First-principles data

B3 BeS, uniaxial strain ∥ [001]: -3%, transverse dimensions constant; DFT-PBE; min. optical phonon freq. at Γ (imag. as negative) 579.8 cm^-1; ⟨ε∞⟩ 5.318; zero-frequency electronic refractive index (directional average) 2.306; linear birefringence (e-ray index minus o-ray index) -0.022
Sb₂AlFeO₆ (Pmm2); DFT-PBEsol (remark: not the ground state; doubtful: the gap is so narrow that the bands may be inverted); average electron effective mass 1.71 m₀
InGaP2 (P3m1); DFT-PBE; unit-cell parameter a 4.053 Å; c 19.92 Å; crystallographic density Dx 4.333 g/cm3; average nearest-neighbour interatomic distance 2.449 Å; distance from gallium to the closest atom in its first coordination shell 2.377 Å; distance from Ga to its farthest first-shell neighbor 2.454 Å
Pb3SnNb2O9 (P-3m1); PBE0; calculated band gap Eg 2.8 eV
Bi₂Te₂S, sheet; DFT-PBE; unit-cell parameter a 4.303 Å; average nearest-neighbour interatomic distance 2.994 Å; thickness between the outermost atoms 7.312 Å
InGa3As4 (Cm), +1.6% biaxial strain in the (100) plane, other dimensions held; PET-OMat-S+D3(BJ) (machine-learned potential); strain energy per atom 5.608 meV/atom; mean biaxial stress (tension positive) 2.244 GPa
HfZr₃O₈ (Pmm2), +1% biaxial strain parallel to (100); DFT-PBEsol; unit-cell parameter a 3.551 Å; length of lattice vector b 7.227 Å; c 5.216 Å; crystallographic density Dx 7.197 g/cm3; average nearest-neighbour interatomic distance 2.066 Å; distance from zirconium to the closest atom in its first coordination shell 2.065 Å
InSb (Immm), -0.5% biaxial strain in the (100) plane; DFT-PBE; mean atomic volume 28 A^3/atom; vs expt.: unstrained InSb (F-43m): volume = 34.12 Å³/atom (diffraction)
La₂ScTaO₇ (Cmmm), lattice parameters set to La₂LuTaO₇ values; hybrid DFT (HSE06); calculated band gap Eg 4.2 eV
MnFe2CoNi8 (P4/mmm), -4.5% uniaxial strain along [001]; MEAM (force field); mean atomic volume 11 A^3/atom
TaC (P63/mmc); DFT-PBE (remark: doubtful); ⟨vF⟩ 5.903 10⁵ m/s
CO₂ (P3₂21), 5 GPa; DFT-PBEsol; static dielectric constant ε0 8; vs expt.: CO2 (Pa-3) at ambient pressure: static permittivity = 2.12 (polycrystal, 96% dense, time-domain reflectometry)
NbSiC₂ (P6₃mc); SevenNet-l3i5 (machine-learned potential); min. optical phonon freq. at Γ (imag. as negative) 64.51 cm^-1
Co₃Pd (Imm2), -2% uniaxial strain parallel to [100]; DFT-PBEsol; magnetic moment 1.4 Bohr magnetons per atom
Ge₂TeSe, sheet, +2% uniaxial strain along the shortest lattice vector, other dimensions fixed; RPBE; calculated minimum direct band gap 0.991 eV
In3P2As (Imm2); GW (G₀W₀@PBE); calculated minimum direct band gap 0.816 eV
rhombohedral Bi (R3̄m); DFT (r2SCAN); mean atomic volume 37 A^3/atom; vs expt.: volume = 35.38 Å³/atom (diffraction)
h-BN, +2% biaxial strain parallel to (0001); rVV10; mean atomic volume 10 A^3/atom; vs expt.: unstrained BN (P63/mmc): volume = 9.04 Å³/atom (diffraction)
Sn₄S₅Se₃ (P3m1), under biaxial strain of +2.4% in the (0001) plane, other dimensions fixed; PBE+D3(BJ); strain energy per atom 11.50 meV/atom; mean biaxial stress (tension positive) 3.127 GPa
Sr₂HfSnO₆ (P4/mmm); HSE06@PBE; calculated band gap Eg 4.5 eV
GeY₂S₄ (I4̄m2); MACE-MPA-0 (machine-learned potential); mean atomic volume 24 A^3/atom
Sn₄S₂SeTe (C2/m); MACE-MPA-0 (machine-learned potential); formation energy -0.4 eV atom⁻¹
Au₂ScGaSe₄ (P3̄m1); DFT-PBE; crystallographic density Dx 6.645 g/cm3; average nearest-neighbour interatomic distance 2.483 Å; unit-cell parameter a 3.941 Å; c 15.32 Å; average distance from the Se site to its 4 nearest neighbors 2.612 Å
Ni₃In₂Sb₂ (C2/m), -1.5% biaxial strain parallel to (001); PET-OMat-S (machine-learned potential); mean atomic volume 18 A^3/atom